cubic double perovskite Sr2MnMoO6 in Fm-3m | LAK | density of electronic states g(E) within roughly 0.2 eV on either side of the Fermi level 0.326 states/eV per atom | spin polarisation near the Fermi level 6.96 % | largest atomic spin magnetic moment 4.073 μ_B [measured: Sr2MnMoO6 (P21/c): ordered moment = 4.17 μB (for Mn, 1.8 K, neutron powder diffraction)]
Ca2ZrRuO6 in P4/mmm, #123 | AM05 (remark: not the ground state) | density of electronic states g(E) within roughly 0.2 eV on either side of the Fermi level 0.476 states/eV per atom
Lu2Ni2In in P4/mbm, #127 | r²SCAN | density of electronic states g(E) within roughly 0.2 eV on either side of the Fermi level 0.530 states/eV per atom
RuZr2N3 in P-3m1, #164 | LAK | density of electronic states g(E) within roughly 0.2 eV on either side of the Fermi level 0.329 states/eV per atom
PdIrSi in Amm2, on the lattice of PdNiSi | PBEsol | density of electronic states g(E) within roughly 0.2 eV on either side of the Fermi level 0.531 states/eV per atom
TiSiP2I2 in Pm, #6, P = 1 GPa | r²SCAN | density of electronic states g(E) within roughly 0.2 eV on either side of the Fermi level 0.250 states/eV per atom
TaW2Mo in P2/m, +2% uniaxial strain along [010], other dimensions held | PBEsol | density of electronic states g(E) within roughly 0.2 eV on either side of the Fermi level 0.382 states/eV per atom | average Fermi velocity 7.582 10⁵ m/s | energy difference ΔE with respect to the unstrained lattice 7.510 meV/atom | σ_uniaxial (tensile > 0) 8.390 GPa
Ti2CdSi in Pmmm | PBE | density of electronic states g(E) within roughly 0.2 eV on either side of the Fermi level 0.902 states/eV per atom | average Fermi velocity 2.430 10⁵ m/s
MnRu4 in R-3m | PBEsol | density of electronic states g(E) within roughly 0.2 eV on either side of the Fermi level 1.201 states/eV per atom
SnMoSe3S, nanosheet | PBE | density of electronic states g(E) within roughly 0.2 eV on either side of the Fermi level 0.300 states/eV per atom
HfSSe, nanosheet, lattice parameters set to MoSSe values | PBE | density of electronic states g(E) within roughly 0.2 eV on either side of the Fermi level 0.439 states/eV per atom
HfMoN2 in P-3m1, -1% biaxial strain in the (10-10) plane | PW91 | density of electronic states g(E) within roughly 0.2 eV on either side of the Fermi level 0.291 states/eV per atom
TaNbRu5Co in Immm, #71 | PBEsol | density of electronic states g(E) within roughly 0.2 eV on either side of the Fermi level 1.164 states/eV per atom
Fe3Ni3AlSb in Amm2, #38, biaxial ε_∥ = +1.5%, (001) plane | r²SCAN | density of electronic states g(E) within roughly 0.2 eV on either side of the Fermi level 0.788 states/eV per atom | spin polarisation near the Fermi level -51.65 % | largest atomic spin magnetic moment 2.638 μ_B
CoPdSi2 in P21, -4.5% biaxial strain in the (001) plane | PBEsol | density of electronic states g(E) within roughly 0.2 eV on either side of the Fermi level 0.392 states/eV per atom | energy difference ΔE with respect to the unstrained lattice 31.68 meV/atom | mean in-plane stress σ_∥ (positive = tensile) -7.882 GPa
FeCoS2 in Imm2 | r²SCAN | density of electronic states g(E) within roughly 0.2 eV on either side of the Fermi level 0.602 states/eV per atom